## L12 Fe3Ga in Pm-3m
r2SCAN results
cell volume per atom: 12.1 Å³/atom
lab value: volume 12.67 Å³/atom (diffraction)

## LiZn in R-3m, No. 166, at 3 gigapascals
PBEsol results
cell volume per atom: 13.5 Å³/atom
lab value: LiZn (Fd-3m) at ambient pressure: volume 15.14 Å³/atom (diffraction)